Simulation summary

## PdGeSe₄ (space group P2/m), +3% biaxial strain parallel to (100), zero out-of-plane strain
r²SCAN+D3(BJ) results
mean NN distance: 2.536 Å
distance from germanium to the closest atom in its first coordination shell: 2.550 Å
longest Ge–X distance (X = first-shell neighbor): 2.594 Å

## Np2Rh2Zn (space group P4/mbm)
PET-OMat-S (machine-learned potential) results
remark: without LO-TO splitting
maximum zone-center phonon frequency (no LO-TO splitting): 154 cm-1

## C₂₄H₁₂Cl₄N₄O₂S₈ (space group P1̄), 1.5 GPa
rVV10 results
volume: 11.8 Å3/atom
lab value: C24H12Cl4N4O2S8 (P-1) at ambient pressure: volume 13.26 Å³/atom (293 K, diffraction)

## Fe₆GaCd intermetallic (space group P4/mmm)
HSE06 hybrid DFT results
remark: doubtful: it relaxed to a cell whose proportions differ from the given one's by over 8%
bulk modulus K: 125 GPa

## SrPdAl₃ intermetallic (space group I4mm)
HSE06 hybrid DFT results
lowest Γ-point phonon frequency excluding acoustic modes (imaginary reported as negative): 105.3 cm-1

## C₄H₁₂Si (space group Pnma), 8 GPa
non-SCC DFTB+LJ (tight binding) results
electron effective mass: 4.36 m_0

## strontium iron tin germanide SrFeSn₂Ge (space group I4mm)
r²SCAN+rVV10 results
volume: 23.3 Å3/atom

## rhombohedral YOCl
rev-vdW-DF2 results
bulk modulus K: 42 GPa

## BaAu₃Ni₂ intermetallic (space group P6/mmm)
optB86b-vdW results
near-Fermi-level density of states (DOS, window half-width ≈ 0.2 eV): 0.617 states/eV per atom

## Rh (space group R3̄m), 6 GPa
r²SCAN+rVV10 results
near-Fermi-level density of states (DOS, window half-width ≈ 0.2 eV): 1.437 states/eV per atom
average Fermi velocity: 4.220 10⁵ m/s

## Cr3Si-type Ti₃Pt
DFT (PBEsol) results
ν_H: 0.334
longitudinal sound velocity v_l (polycrystalline): 5.326 km/s
speed of sound (shear waves, polycrystal): 2.662 km/s
Debye temperature from elastic wave velocities: 357.2 K

## Ru₆CoCu intermetallic (space group Pm3̄)
GAM results
near-Fermi-level density of states (DOS, window half-width ≈ 0.2 eV): 1.430 states/eV per atom
DOS spin polarization near E_F: 8.12 %
largest local magnetic moment (spin contribution): 1.888 μ_B

## MnB2GeO6 (space group R-3), no spin
r2SCAN meta-GGA results
total energy relative to the ferromagnetically initialized calculation: 3201 meV per Mn atom

## RbZnBi intermetallic (space group P4/nmm)
DFT (PBEsol) results
volume: 32.2 Å3/atom

## Co₅CuAl₄ intermetallic (space group P4/mmm), 10 GPa
DFT (PBEsol) results
volume: 10.7 Å3/atom

## manganese telluride MnTe (space group F4̄3m), (111) plane strained biaxially by -1.5%
MACE-MPA-0 (machine-learned potential) results
volume: 32.5 Å3/atom
lab value: unstrained MnTe (P63/mmc): volume 25.25 Å³/atom (diffraction)

## Au₂SnS₂Se (space group Cmc2₁)
PBEsol+U results
remark: doubtful
electron effective mass: 0.35 m_0

## La₂GeCl₂ (space group R3̄m), (0001) plane strained biaxially by +1.6%
PET-MAD-S 1.6+D3(BJ) (machine-learned potential) results
total energy per atom referenced to zero strain: 3.592 meV atom⁻¹
average of the two in-plane principal stresses (tension taken as positive): 1.165 GPa

## Cu₇In intermetallic (space group Fm3̄m)
PET-OMAD-S (machine-learned potential) results
Voigt–Reuss–Hill shear modulus: 47.10 GPa
Young's modulus E in the Hill approximation: 126.2 GPa
c11: 161.7 GPa
c12: 115.3 GPa
c44: 75.39 GPa
ν_H: 0.339

## Fe₂Co₅Ni intermetallic (space group I4/mmm)
PET-OMat-S (machine-learned potential) results
volume: 11.0 Å3/atom

## potassium indium iodide KInI₃ (space group R3)
evGW0@r²SCAN results
calculated minimum direct band gap: 2.687 eV

## Ru4NbC3N2 (space group R-3m)
DFT (PBEsol) results
near-Fermi-level density of states (DOS, window half-width ≈ 0.2 eV): 0.830 states/eV per atom

## Pt₂Co₅Ni₃ intermetallic (space group P3m1), 10 GPa
DFT (PBEsol) results
near-Fermi-level density of states (DOS, window half-width ≈ 0.2 eV): 1.027 states/eV per atom
DOS spin polarization near E_F: -67.51 %
largest local magnetic moment (spin contribution): 1.794 μ_B

## HfTaO4 (space group P4/nmm)
revTPSS results
remark: doubtful: the average over energy may be far from the value at the Fermi level itself, and can even change the other way
near-Fermi-level density of states (DOS, window half-width ≈ 0.4 eV): 0.664 states/eV per atom